Calculated properties

Within rVV10, BN (P-6m2) is found to have an elastic stiffness constant C<sub>33</sub> of 36.76 GPa, an elastic stiffness constant C<sub>44</sub> of 5.00 GPa and a Poisson's ratio (Voigt–Reuss–Hill average) of 0.222. When BN (cubic, F-43m) is measured, the Poisson's ratio is 0.121 (298 K, isotropic aggregate average from single-crystal elastic constants).

In3As2Sb (P3m1) was studied in r²SCAN, where its bulk modulus B<sub>0</sub> equals 51 GPa.

Cd<sub>3</sub>P<sub>2</sub> (Pn-3m) was studied in r²SCAN, where its average DOS within approximately ±0.2 eV of the Fermi level equals 0.070 states/eV per atom.

Ba2ZrPbO6 (P4/mmm) (+2.4% biaxial strain in the (001) plane, other dimensions held) was studied in HSE06@PBE, where its theoretical band gap equals 1.4 eV.

rock-salt AgCl (Fm-3m) (+0.5% (001) biaxial strain) was studied in PBEsol+D3(BJ), where its average volume per atom equals 20 Å3/atom. In the lab, unstrained AgCl (Fm-3m) shows a volume of 21.33 Å³/atom (diffraction).

Zr<sub>3</sub>Ge<sub>3</sub>N<sub>8</sub> (Imm2) was studied in PBE, where its d<sub>max</sub> from Zr to its first coordination shell equals 2.284 angstrom.

Within LDA, InVN2Cl2 (Cm) is found to have an average volume per atom of 18 Å3/atom.

NbWO5 (I4mm) (at 8 GPa) was studied in PBE, where its relative volume change equals -5.754 %.